{"formula": "Ag3In2Sn", "sg": "P4/mmm", "case": "Hg substituting for In, 1 in 8", "xc": "DFT-r2SCAN", "remark": "doubtful", "substitution energy [eV]": 0.07}
{"formula": "Mo1 N2 Ta1", "sg": "No. 164", "case": "(10-10) face, 9.9 Å slab", "xc": "DFT-PBE", "work function [eV]": 4.28}
{"formula": "beta-zirconium nitride chloride", "experiment": "volume 17.29 Å³/atom (diffraction)", "xc": "r2SCAN+rVV10", "volume [Å³ per atom]": 17.3}
{"formula": "Al1 Cu2 Ni1", "sg": "No. 216", "xc": "DFT-PBE", "density of states within about 0.2 eV of the Fermi level [states/eV per atom]": 0.394, "mean Fermi velocity [10⁵ m/s]": 8.194}
{"formula": "S6 Sn2 Ti1", "sg": "No. 164", "case": "vanadium replacing Ti, 1 out of 4", "xc": "PBE+D3(BJ)", "substitution energy [eV]": 1.83}
{"formula": "H3 Mg3 N1", "sg": "No. 221", "case": "neutral v_{H} defect, 56 atoms per supercell", "xc": "DFT-PBEsol", "largest spin moment on one atom [μB]": 0.023}
{"formula": "NaSbTeSe", "sg": "P2/m", "xc": "DFT-r2SCAN", "remark": "doubtful", "hole mass (harmonic mean over directions) [m_e]": 0.579}
{"formula": "C3 Nb4 Ta2", "sg": "No. 8", "case": "neutral v_{Nb} defect (site 4 of 4), 27-atom simulation cell, with respect to the elemental phases", "xc": "optB88-vdW", "remark": "doubtful: it includes the strain energy of another functional's geometry", "formation energy [eV]": 4.32}
{"formula": "Cd3Zn3Se3Te2S", "sg": "Cm", "xc": "revPBE", "mean electron effective mass [electron masses]": 0.08}
{"formula": "Ga2Al3Sb5", "sg": "R3m", "xc": "DFT-PBE", "lattice constant a [Å]": 4.405, "lattice constant c [Å]": 53.84, "density [g/cm³]": 4.566, "mean distance to the nearest neighbour [Å]": 2.694, "shortest distance between two atoms [Å]": 2.686}
{"formula": "Al2CS", "sg": "P3m1", "case": "(11-20) surface, 5.2 Å film", "xc": "DFT-PBE", "ionization potential [eV]": 4.53}
{"formula": "ordered PbS0.5Se0.5", "sg": "No. 166", "case": "(11-20) face, 6.4 Å slab", "xc": "DFT-PBEsol", "surface energy [J/m²]": 0.67}
{"formula": "dititanium nitride", "sg": "No. 141", "case": "(001) face, 6.5 Å slab", "xc": "DFT (LDA)", "density of states within about 0.2 eV of the Fermi level [states/eV per atom]": 0.694}
{"formula": "Hf3ZrS5Se3", "sg": "Cm", "xc": "r2SCAN+D3(BJ)", "volume [Å³ per atom]": 23.6}
{"formula": "B2 MgSc", "sg": "Pm-3m", "case": "(110) surface, 10.1 Å film", "xc": "DFT-PBEsol", "work function [eV]": 3.78}
{"formula": "ordered Zr0.5Ti0.5Si", "sg": "No. 11", "xc": "PW91", "remark": "doubtful: it includes the strain energy of another functional's geometry", "formation energy [eV per atom]": -0.80}
{"formula": "Mg2HgZnO4", "sg": "Amm2", "case": "neutral Zn vacancy, 32-atom cell", "xc": "WC", "net spin moment of the cell [μB]": 2, "largest spin moment on one atom [μB]": 0.341}
{"formula": "Ag2PdSn", "sg": "Pmmn", "case": "(100) surface, 7.0 Å film", "xc": "DFT-PBE", "work function [eV]": 4.51}
{"formula": "Cd1 Na2 Se4 Sn1", "sg": "No. 12", "case": "(010) face, 9.9 Å slab", "xc": "revPBE", "electron affinity [eV]": 4.19}
{"formula": "wurtzite BP", "sg": "P63mc", "experiment": "BP (F-43m): volume 11.77 Å³/atom (diffraction)", "xc": "r2SCAN+D4", "volume [Å³ per atom]": 11.6}
{"formula": "Bi1 Nb6 Sb1", "sg": "No. 200", "xc": "DFT-r2SCAN", "density of states within about 0.4 eV of the Fermi level [states/eV per atom]": 0.600}
{"formula": "beta-germanium telluride", "case": "(100) face, 12.0 Å slab", "xc": "DFT-PBEsol", "surface energy [J/m²]": 0.22}
{"formula": "ordered Ge0.5Si0.5O2", "sg": "No. 5", "case": "Bi_{Ge} defect, 1 out of 6", "xc": "DFT-HSE06", "calculated widest gap near the Fermi level [eV]": 3.108, "calculated gap between filled and empty levels [eV]": 1.581, "net spin moment of the cell [μB]": 1, "largest spin moment on one atom [μB]": 0.199}
{"formula": "Ir2 Ni1", "sg": "No. 164", "case": "(0001) face, 19.2 Å slab", "xc": "DFT-PBE", "surface energy [J/m²]": 1.97}